Task: estimate the PET-MAD-S 1.6 (machine-learned potential) result for monoclinic In$_{3}$GaP$_{3}$As [Cm, #8] ((001) biaxial strain, ε = -1.2%).
Answer: wavenumber of the lowest-lying optical phonon at the Brillouin zone centre (negative if imaginary) 50.64 1/cm

Task: estimate the r2SCAN+D3(BJ) result for tetragonal Ag$_{2}$AlBSe$_{4}$ [I$\bar{4}$, #82] (remark: doubtful: it includes the strain energy of another functional's geometry).
Answer: enthalpy of formation -0.41 eV per atom

Q: What does HSE06 hybrid DFT give for tetragonal YZrSb [P4/nmm, #129]?
A: The N(E) within ~0.2 eV of E$_{F}$ is 0.715 states/eV per atom, the shear modulus (VRH average) is 43.98 GPa, the VRH-averaged elastic modulus E is 113.2 GPa, the c$_{11}$ is 116.9 GPa, the c$_{12}$ is 79.81 GPa and the c$_{13}$ is 58.75 GPa.

Task: estimate the DFT-LDA result for beta-Ga2Se3 [Cc] (+1.6% biaxial strain in the (001) plane, other dimensions held).
Answer: E$_{strained}$ − E$_{unstrained}$ 3.499 meV atom⁻¹ and mean biaxial stress (tension positive) 1.391 GPa

Task: estimate the MACE-MPA-0 (machine-learned potential) result for tetragonal Sr$_{2}$Ca$_{2}$Ru$_{4}$SiGe$_{3}$ [I4mm, #107] ((001) biaxial strain, ε = +1.6%) (remark: without LO-TO splitting).
Answer: highest optical phonon frequency at Γ 323 1/cm

Q: What does SCAN+rVV10 give for cubic MgHg$_{3}$Te$_{4}$ [P$\bar{4}$3m, #215]?
A: The volume is 33.7 Å³ per atom.

Q: What does BEEF-vdW give for tetragonal Ta$_{2}$Au$_{3}$ [P4/nmm, #129]?
A: The N(E) within ~0.2 eV of E$_{F}$ is 0.704 states/eV per atom.

Task: estimate the HSE06 hybrid DFT result for bct silicon [I4/mmm, #139] (2 GPa).
Answer: computed smallest valence-to-conduction band gap at the same k-point 0.922 eV
Measurements on Si (phase not stated) at ambient pressure find a smallest direct gap of 3.4 eV (4.2 K, at the Γ point).

Task: estimate the SOGGA11 result for monoclinic In$_{2}$Al$_{4}$N$_{5}$As [Cm, #8].
Answer: enthalpy of formation -0.61 eV per atom

Q: What does r2SCAN meta-GGA give for orthorhombic Y$_{2}$S$_{3}$ (yttrium(III) sulfide) [Fddd, #70] (remark: without LO-TO splitting)?
A: The highest optical phonon frequency at Γ is 330 1/cm.

Q: What does HISS give for rhombohedral Ti$_{2}$AlN [R3m, #160]?
A: The N(E) within ~0.2 eV of E$_{F}$ is 0.319 states/eV per atom and the average band velocity magnitude at E$_{F}$ is 5.154 10⁵ m/s.

Task: estimate the LC-ωPBE result for Ga2SeTe2 [Imm2] (+3% biaxial strain in the (001) plane, other dimensions held).
Answer: computed smallest valence-to-conduction band gap at the same k-point 6.324 eV
In experiments on unstrained Ga2SeTe2 (defect zincblende, vacancies without long-range order, F-43m), the band gap is 1.27 eV (optical transmission and reflectance).

Q: What does HSE12s+SOC give for AgN2SiTi4 [P-6m2, no. 187]?
A: The computed band-gap energy is 0.00 eV.

Task: estimate the r2SCAN meta-GGA result for wurtzite beryllia ((10$\bar{1}$0) biaxial strain, ε = -2%).
Answer: computed smallest valence-to-conduction band gap at the same k-point 8.827 eV
In experiments on unstrained BeO (P63mc), the band gap is 10.6 eV.

Task: estimate the r2SCAN meta-GGA result for rutile vanadium dioxide [P4$_{2}$/mnm, #136] ((110) biaxial strain, ε = +0.75%) (remark: without LO-TO splitting).
Answer: highest optical phonon frequency at Γ 628 1/cm
In the lab, unstrained VO2 (low-temperature phase, P21/c) shows a highest zone-centre phonon of 710 cm⁻¹ (infrared-active, E perpendicular to a_m, infrared spectroscopy).

Task: estimate the DFT (PBEsol) result for hexagonal Rh$_{2}$Zn$_{4}$GeSi [P$\bar{6}$m2, #187].
Answer: intrinsic resistivity at 300 K 18.6 uOhm cm